| Compound | Symmetry | Functional | Result | experiment |
|---|---|---|---|---|
| tetragonal S4 Sn1 Zn2 | I$\bar{4}$2m | r2SCAN+rVV10 | ρ 4.07 g/cm³; energy above the convex hull of competing phases 49 meV/atom; cohesion energy 3.44 eV per atom | - |
| hexagonal lithium peroxide | P6$_{3}$/mmc | HSE06 | computed minimum direct energy gap 4.45 eV | optical gap 3.0 eV (powder, 295 K, UV/Vis diffuse reflectance) |